Computed values

* R8 Ge: PET-OMAD-S (machine-learned potential) cell volume per atom 20.4 Å3/atom; vs lab value: Ge (Fd-3m): volume = 22.64 Å³/atom (298 K, diffraction)
* ScGaN2 (R-3m): AM05 cell volume per atom 10.3 Å3/atom